{"compound": "Zn3PBi", "space_group": "Pmm2, #25", "system": "biaxially strained by +2.4% in the (001) plane", "method": "DFT-PBEsol", "V/N [Å³/atom]": 21.9}
{"compound": "ordered InTe0.25S0.75", "system": "nanosheet, both in-plane lattice constants changed by +3%", "method": "HSEsol", "calculated minimum vertical band gap [eV]": 2.427}
{"compound": "Zn3As2", "space_group": "Ia-3", "method": "B3LYP", "remark": "doubtful: the step to a band edge, which was taken from another method's bands, may not hold here", "calculated minimum vertical band gap [eV]": 1.308, "experiment": "Zn3As2 (I41/acd): band gap 1.0 eV"}
{"compound": "PbTiCl6", "space_group": "R3, #146", "system": "biaxially strained by +1% in the (0001) plane", "method": "DFT (LDA)", "calculated Eg [eV]": 2.00}
{"compound": "moissanite-6H (silicon carbide)", "method": "PW91", "calculated minimum vertical band gap [eV]": 3.161, "experiment": "SiC (cubic, F-43m): smallest direct gap 6.0 eV (300 K)"}
{"compound": "cubic perovskite strontium titanium oxide", "system": "under uniaxial strain of +2.4% in the [111] direction, other dimensions fixed", "method": "DFT-PBEsol", "energy relative to the unstrained structure [meV per atom]": 7.079, "uniaxial stress (tension positive) [GPa]": 7.717}
{"compound": "Sc6GaN7", "space_group": "Immm", "system": "-0.5% biaxial strain in the (100) plane", "method": "PET-MAD-S 1.6 (machine-learned potential)", "energy relative to the unstrained structure [meV per atom]": 0.822, "average in-plane normal stress (+ tensile, − compressive) [GPa]": -2.410}
{"compound": "SnGeSSe", "space_group": "Pm, #6", "system": "biaxially strained by -1% in the (001) plane", "method": "DFT-PBEsol", "calculated Eg [eV]": 0.60}